We ran r²SCAN0 on TmIn3 [Pm-3m, no. 221] and found that its lattice constant a is 4.562 Å. When TmIn3 (Pm-3m) is measured, a = 4.549 Å (diffraction).

We ran PBE0 on B2 ScAg [Pm-3m, no. 221] and found that its lattice constant a is 3.431 Å. As measured, it has a = 3.412 Å (experimental lattice constant quoted from earlier work).

We ran BLYP on MgZn2-type ScFe2 and found that its lattice constant a is 4.963 Å and its lattice constant c is 8.130 Å. When it is measured, a = 4.954, c = 8.104 Å (powder, energy-dispersive XRD at zero pressure).

When Ba5(BO3)3F [Pnma, no. 62] is calculated with revTPSS, the lattice constant a is 7.679 Å, the lattice constant b is 14.805 Å and the lattice constant c is 10.299 Å. Experiment gives Ba5(BO3)3F (Pnma) a = 7.608, b = 14.83, c = 10.287 Å (293 K, diffraction, on the paper's own axes).

When Fe7C3 [Pnma, no. 62] is calculated with MS2, the lattice constant a is 4.490 Å, the lattice constant b is 6.817 Å and the lattice constant c is 11.685 Å. Experiment gives it a = 4.537, b = 6.892, c = 11.913 Å (diffraction, on the paper's own axes).

When 2H-molybdenum diselenide is calculated with SCAN, the lattice constant a is 3.302 Å and the lattice constant c is 13.512 Å. Experimentally, it has a = 3.29, c = 12.92 Å (powder XRD).

When YAg [Pm-3m, no. 221] is calculated with revPBE+D3, the lattice constant a is 3.576 Å. In experiments on it, a = 3.619 Å (300 K).

When LaCuOTe [P4/nmm] is calculated with optB86b-vdW, the lattice constant a is 4.167 Å and the lattice constant c is 9.255 Å. Experiment gives LaCuOTe (P4/nmm) a = 4.178 Å (single crystal, 153 K, single-crystal X-ray diffraction).

When Bi2Ga4O9 [Pbam, no. 55] is calculated with HSE06, the lattice constant a is 7.991 Å, the lattice constant b is 8.323 Å and the lattice constant c is 5.914 Å. Measurements on Bi2Ga4O9 (Pbam) find a = 7.848, b = 8.23, c = 5.875 Å (293 K, diffraction, on the paper's own axes).

When Y-211 (Y211) is calculated with r²SCAN+rVV10, the lattice constant a is 12.124 Å, the lattice constant b is 5.645 Å and the lattice constant c is 7.115 Å. In the lab, BaY2CuO5 (Pnma) shows a = 12.176, b = 5.659, c = 7.133 Å (diffraction, on the paper's own axes).

We ran r2SCAN on lacunar spinel GaNb4S8 and found that its lattice constant a is 10.033 Å. Experiment gives it a = 9.985 Å (293 K, diffraction).

When thallium gallium telluride (TlGaTe2) [I4/mcm, no. 140] is calculated with AM05, the lattice constant a is 8.438 Å and the lattice constant c is 6.804 Å. In the lab, it shows a = 8.429 Å.

We ran AM05 on Sc5Sn3 [P63/mcm, no. 193] and found that its lattice constant a is 8.355 Å and its lattice constant c is 6.005 Å. Experiment gives Sc5Sn3 (P63/mcm) a = 8.35, c = 6.055 Å (diffraction).

When antifluorite sodium telluride is calculated with r²SCAN+D3, the lattice constant a is 7.207 Å. As measured, it has a = 7.328 Å (cubic).

When PrPt [Pnma] is calculated with r²SCAN-L, the lattice constant a is 7.431 Å, the lattice constant b is 4.633 Å and the lattice constant c is 5.775 Å.

When UAl3 [Pm-3m] is calculated with r²SCAN+D4, the lattice constant a is 4.271 Å. In the lab, UAl3 (Pm-3m) shows a = 4.278 Å (L12, X-ray diffraction).

We ran LDA on lithium molybdate (Li2MoO4) [R-3, no. 148] and found that its lattice constant a is 14.028 Å and its lattice constant c is 9.359 Å. When Li2MoO4 (R-3) is measured, a = 14.24 Å.

We ran r²SCAN0 on erbium monosilicide (ErSi) [Cmcm, no. 63] and found that its lattice constant a is 4.214 Å, its lattice constant b is 10.392 Å and its lattice constant c is 3.772 Å. Measurements on it find a = 4.195, b = 10.353, c = 3.779 Å (diffraction, on the paper's own axes).

We ran B3LYP on pseudo-hollandite TlCr5Se8 and found that its lattice constant a is 19.358 Å, its lattice constant b is 3.733 Å, its lattice constant c is 9.344 Å and its cell angle β is 106.16 degrees. When it is measured, a = 18.699, b = 3.594, c = 8.942 Å (diffraction, on the paper's own axes).

When alpha-SnSe [Pnma] is calculated with RPBE, the lattice constant a is 12.352 Å, the lattice constant b is 4.223 Å and the lattice constant c is 4.802 Å. When it is measured, a = 11.5, b = 4.15, c = 4.44 Å (orthorhombic GeS-type layered (gamma phase), ceramic, 300 K, Pnma setting, powder XRD, on the paper's own axes).

When Cu4O3 [I41/amd] is calculated with r²SCAN0, the lattice constant a is 5.777 Å and the lattice constant c is 9.855 Å. Measurements on it find a = 5.837, c = 9.932 Å.

When tungsten hexachloride (WCl6) [R-3, no. 148] is calculated with vdW-DF3-opt2, the lattice constant a is 6.020 Å and the lattice constant c is 16.523 Å. In the lab, it shows a = 6.088, c = 16.68 Å (α).

We ran LAK on C15 ZrZn2 [Fd-3m] and found that its lattice constant a is 7.477 Å. Experimentally, it has a = 7.394 Å (MgCu2 type (C15)).

When Na3MoO4Cl [P4/nmm, no. 129] is calculated with BLYP, the lattice constant a is 7.646 Å and the lattice constant c is 5.450 Å. Experiment gives it a = 7.494, c = 5.341 Å (296 K, diffraction).

When W10O29 [P2/m] is calculated with RPBE, the lattice constant a is 12.345 Å, the lattice constant b is 3.816 Å, the lattice constant c is 24.070 Å and the cell angle β is 94.76 degrees. Experimentally, it has a = 12.08, b = 3.782, c = 23.62 Å (polycrystal, powder X-ray diffraction, on the paper's own axes).

We ran vdW-DF-cx on KOs2O6 [Fd-3m] and found that its lattice constant a is 10.119 Å. When it is measured, a = 10.107 Å.

We ran revPBE+D3 on L12 ErPt3 and found that its lattice constant a is 4.030 Å. When it is measured, a = 4.05 Å (ordered Cu3Au type).

When SrMn2As2 [P-3m1] is calculated with PBE, the lattice constant a is 4.225 Å and the lattice constant c is 7.273 Å. Experimentally, it has a = 4.29, c = 7.24 Å (trigonal, corrugated honeycomb Mn layers, single crystal, 5 K, single-crystal neutron diffraction).

We ran AM05 on K2Sn2S5 [C2/c, no. 15] and found that its lattice constant a is 11.118 Å, its lattice constant b is 7.953 Å, its lattice constant c is 11.595 Å and its cell angle β is 108.11 degrees.

We ran LAK on tetragonal strontium carbide [I4/mmm, no. 139] and found that its lattice constant a is 4.123 Å and its lattice constant c is 6.839 Å. Experiment gives it a = 4.1, c = 6.68 Å (C11, CaC2 type).

We ran revPBE+D3 on LaTi2Al20 [Fd-3m, no. 227] and found that its lattice constant a is 14.453 Å. Experimentally, it has a = 14.771 Å (298 K, diffraction).

We ran HSE06 on cubic gadolinium oxide and found that its lattice constant a is 10.802 Å. Experimentally, it has a = 10.797 Å (C-type (cubic Mn2O3 type)).